As measured, Mg0.5Zn0.5O (alloy) has a band gap of 4.5 eV (film).
Task: estimate the DFT (PBE) result for MgZnO2 (P3m1) (+1.5% biaxial strain in the (0001) plane).
Answer: computed band-gap energy 1.74 eV

Task: estimate the DFT (PBEsol) result for Cd$_2$Te$_3$Zn (I-4m2) (uniaxial strain ∥ [001]: -2%).
Answer: average volume per atom 31.9 Å^3/atom

Task: estimate the DFT (PBEsol) result for Ag$_7$InO$_4$ (C2/m) (+0.75% biaxial strain parallel to (001)) (remark: doubtful: the average over energy may be far from the value at the Fermi level itself, and can even change the other way).
Answer: density of states within about 0.4 eV of the Fermi energy 0.094 states/eV per atom

Q: What does DFT (LDA) give for AlB2As3 (P3m1)?
A: The density of states within about 0.4 eV of the Fermi energy is 0.229 states/eV per atom.

Task: estimate the SevenNet-0 (machine-learned potential) result for Co$_2$HfSi$_2$ (I4/mmm).
Answer: ΔH$_f$ -0.80 eV per atom

Task: estimate the PET-MAD-S 1.6 (machine-learned potential) result for Li9Ge4 (P63/mmc).
Answer: bulk modulus B 32 GPa

Task: estimate the GFN1-xTB (tight binding) result for AlAs$_2$In$_5$P$_4$ (P3m1) (-2% biaxial strain parallel to (0001)).
Answer: E(ε) − E(0) 7.697 meV per atom and mean in-plane stress (negative in compression) -2.431 GPa

As measured, SnO2 (P42/mnm) has a band gap of 3.6 eV (n-type).
Task: estimate the HSE06@PBE result for rutile SnO2 (P42/mnm) (+2% biaxial strain in the (001) plane).
Answer: computed band-gap energy 2.55 eV

Q: What does PBE+U give for Ni3ZnNb2O9 (P3c1)?
A: The computed band gap on the k-point mesh, which may exceed the true gap (0 if below 0.1 eV) is 2.74 eV.

Q: What does DFT (PBE) give for NiPtSi$_4$Ti$_2$ (Pm)?
A: The average volume per atom is 15.0 Å^3/atom.

Task: estimate the DFT (LDA) result for edgarbaileyite (Hg$_6$O$_7$Si$_2$).
Answer: computed band-gap energy 1.20 eV

Task: estimate the hybrid DFT (HSE06) result for ZrSi3O8 (P3m1).
Answer: computed E$_g$^dir 6.057 eV

Q: What does DFT (PBEsol) give for BePbS$_2$ (P3m1)?
A: The average volume per atom is 21.9 Å^3/atom.

Q: What does DFT (PBE) give for AgAuLi$_2$Sn$_2$ (P-6m2) (-2% biaxial strain parallel to (0001))?
A: The density of states within about 0.2 eV of the Fermi energy is 0.252 states/eV per atom.

Q: What does DFT (PBEsol) give for CaSeTeZn (R3m)?
A: The mass per unit volume is 4.119 g/cc, the average distance from each atom to its closest neighbor is 2.588 Å, the a-axis lattice constant is 4.423 Å, the lattice parameter c is 22.27 Å and the mean distance between the calcium site and the 4 closest atoms is 2.841 Å.

Task: estimate the PET-OMat-S (machine-learned potential) result for MgMnTe$_2$ (P3m1).
Answer: C44 9.99 GPa

Q: What does DFT (PBEsol) give for AgBr$_2$In (R3m) (pressure: 2 GPa)?
A: The computed E$_g$^dir is 1.384 eV.

Task: estimate the DFT (r2SCAN) result for F$_6$LiMg$_2$Na (Amm2).
Answer: longest center-to-vertex distance in the Li coordination polyhedron 1.970 Å

Q: What does PBE+U give for CoF$_9$K$_3$Zn$_2$ (C2/m)?
A: The highest spin moment of any atom is 2.810 μ_B.

Task: estimate the DFT (PBE) result for Ge$_7$Pb (Pmm2).
Answer: average volume per atom 26.0 Å^3/atom

Task: estimate the WC result for AlGa$_2$InO$_6$ (R3) (-1.5% biaxial strain parallel to (0001)).
Answer: average volume per atom 10.0 Å^3/atom

Task: estimate the DFT (PBEsol) result for AsGaIn$_2$P$_2$ (P3m1).
Answer: a-axis lattice constant 4.100 Å, lattice parameter c 10.10 Å, mass per unit volume 4.928 g/cc and average distance from each atom to its closest neighbor 2.470 Å

Q: What does DFT (PBEsol) give for O$_4$SiSn (Cmmm) (+1.8% [100]/[001] shear strain)?
A: The computed E$_g$^dir is 2.134 eV.

Q: What does DFT (r2SCAN) give for C$_5$Si$_4$Sn (I-4m2) (+5.4% [100]/[001] shear strain)?
A: The frequency of the lowest Γ-point optical mode (negative values denote imaginary frequencies) is 144.7 1/cm, the direction-averaged optical dielectric constant is 7.108 and the polarization-averaged long-wavelength refractive index is 2.666.

Task: estimate the SevenNet-l3i5 (machine-learned potential) result for AlGaIn2N4 (No. 115) (remark: without LO-TO splitting).
Answer: highest-frequency Γ mode without LO–TO splitting 663 1/cm

Task: estimate the PET-OMat-S (machine-learned potential) result for InGaAlSb3 (P3m1).
Answer: bulk modulus B 42 GPa

Task: estimate the DFT (r2SCAN) result for O$_7$ScSi$_2$Y (C2) (uniaxial strain ∥ [100]: +2%).
Answer: direction-averaged optical dielectric constant 3.233 and polarization-averaged long-wavelength refractive index 1.798

Q: What does DFT (PBE) give for TiCo (P-6m2)?
A: The density of states within about 0.2 eV of the Fermi energy is 1.390 states/eV per atom and the mean carrier speed at the Fermi energy is 2.189 10⁵ m/s.

Task: estimate the DFT (LDA) result for Al$_3$GaIn$_2$Sb$_6$ (Cm).
Answer: ΔH$_f$ -0.12 eV per atom

As measured, CuI (F-43m) has a volume of 29.08 Å³/atom (diffraction).
Task: estimate the PBE+D3(BJ) result for anti-litharge CuI.
Answer: average volume per atom 24.9 Å^3/atom

Measurements on CoLaO3 (phase not stated) find a saturation moment per atom of 0.14 μB (epitaxial film under tensile strain).
Q: What does DFT (PBEsol) give for cubic perovskite CoLaO$_3$ (pressure: 3 GPa)?
A: The magnetization M is 0.27 μB per atom.

Task: estimate the DFT (PBE) result for Ge$_6$Si$_5$Sn (C2).
Answer: average volume per atom 23.3 Å^3/atom